Computed values

| compound | symmetry | case | theory | remark | result | measured |
|---|---|---|---|---|---|---|
| intermetallic CaIr2Al3 | P4/mmm | - | r2SCAN+rVV10 | - | DOS within ~0.2 eV of EF 0.236 states/eV per atom | - |
| Ga4AsSb3 | P3m1 | - | PET-OMat-S (machine-learned potential) | - | heat of formation -0.16 eV per atom | - |
| VNi2PO7 | Cm | - | PBEsol | - | Debye temperature from elastic constants 553.3 K | - |
| Hf4GeSi | I422 | - | BLYP | doubtful: it includes the strain energy of another functional's geometry | heat of formation -0.50 eV per atom | - |
| titanium niobium carbide (Ti5NbC3) | P31m | - | PBEsol | - | heat of formation -0.65 eV per atom | - |
| Ag5In | P-62m | - | r²SCAN | - | DOS within ~0.2 eV of EF 0.259 states/eV per atom; VRH shear modulus G 25.76 GPa; Hill Young's modulus EH 71.01 GPa; second-order elastic constant C11 136.6 GPa; second-order elastic constant C12 89.42 GPa; second-order elastic constant C13 66.44 GPa | - |
| Ca2MgAsClI2 | Pm | - | HSE06 | - | mean atomic volume 37.5 Å³/atom | - |
| SbNSe | P21/c | - | sX-LDA | doubtful: the cell isn't fully relaxed | mean atomic volume 29.8 Å³/atom | - |
| RbCsAsBr5 | Imm2 | - | HSE06 | doubtful: it includes the strain energy of another functional's geometry | mixing energy relative to Cs2AsBr5 and Rb2AsBr5 in the I4mm structure 2.162 meV/atom | - |
| hafnium germanate (HfGeO4) | I41/amd | - | LDA | - | mean atomic volume 11.3 Å³/atom | HfGeO4 (I41/a): volume 10.34 Å³/atom (diffraction) |
| ZnHg3Se2STe | Pm | - | r²SCAN | - | mean atomic volume 28.2 Å³/atom | - |
| intermetallic ScTa3Zr2 | P-62m | - | PBEsol | without LO-TO splitting | highest Γ-point phonon frequency 239 1/cm | - |
| potassium dichloroargentate (KAgCl2) | C2/m | - | DD-PBE0 | - | computed E_gap 7.33 eV | - |
| cesium potassium sodium fluoride (Cs2KNa3F6) | C2 | - | HSE06 | - | computed direct band gap 7.547 eV | - |
| MgAlGaSnAs4 | I-4 | - | PBEsol+D3(BJ) | - | computed E_gap 0.86 eV | - |
| hexagonal boron nitride | - | shear strain of +4.5% between the [11-20] and [1-100] directions | r2SCAN+rVV10 | - | strain energy per atom 20.25 meV/atom; τ_shear 16.32 GPa | - |
| YCsSTe | R3m | - | HSE06 | - | computed direct band gap 2.677 eV | - |
| intermetallic MgHf2Zn | P4mm | - | vdW-DF2 | - | DOS within ~0.2 eV of EF 0.836 states/eV per atom; avg. Fermi velocity vF 3.367 10⁵ m/s | - |
| ZnP2 | Pna21 | - | vdW-DF-C09 | - | heat of formation -0.19 eV per atom | ZnP2 (phase not stated): formation enthalpy -101.7 kJ/mol (298 K) |
| intermetallic Sr2PdPtBi2 | Pc | - | HSE06 | - | mean atomic volume 28.7 Å³/atom | - |
| intermetallic W3V | Cmmm | - | PBEsol | - | incompressibility 290 GPa | - |
| intermetallic Ti3Zn2In | P4/mmm | - | HSEsol | without LO-TO splitting | highest Γ-point phonon frequency 243 1/cm | - |
| AlNaGeO4 | I-4 | with the lattice vectors of NaGaGeO4 | PBEsol | - | computed direct band gap 4.126 eV | - |
| platinum nickel telluride (PtNiTe4) | P2/m | - | vdW-DF-C09 | - | DOS within ~0.2 eV of EF 0.513 states/eV per atom | - |
| MgLu3Y2 | P4/mmm | - | PBEsol | - | DOS within ~0.2 eV of EF 1.328 states/eV per atom; VRH shear modulus G 25.92 GPa; Hill Young's modulus EH 64.98 GPa; second-order elastic constant C11 79.95 GPa; second-order elastic constant C12 16.80 GPa; second-order elastic constant C13 35.99 GPa | - |
| scandium silver fluoride (Sc2AgF8) | C2/m | - | PBEsol | - | heat of formation -3.08 eV per atom | - |
| B1 cadmium(II) oxide | - | - | PET-OMAD-S (machine-learned potential) | without LO-TO splitting | highest Γ-point phonon frequency 263 1/cm | highest zone-centre phonon 262 cm⁻¹ (rocksalt, infrared measurements) |
| cadmium zinc telluride (Cd4ZnTe5) | R3m | - | PET-MAD-S 1.6+D3(BJ) (machine-learned potential) | - | mean atomic volume 33.2 Å³/atom | - |
| strontium magnesium zinc silicide (SrMgZnSi2) | I-4m2 | - | r²SCAN | - | resistivity ρ at 300 K 43.2 μΩ·cm | - |
| Al2Ga4BSb7 | R3m | - | PET-OMAD-S (machine-learned potential) | - | frequency of the lowest Γ-point optical mode (negative values denote imaginary frequencies) 25.87 1/cm | - |
| rubidium scandium tin bromide (RbScSnBr6) | P312 | - | r²SCAN | - | cell length a 7.365 Å; lattice parameter c 7.380 Å; density ρ 3.489 g/cc; average nearest-neighbour interatomic distance 2.786 Å | - |
| barium gallate (BaGa2O4) | P6322 | - | PBEsol | without LO-TO splitting | highest Γ-point phonon frequency 857 1/cm | - |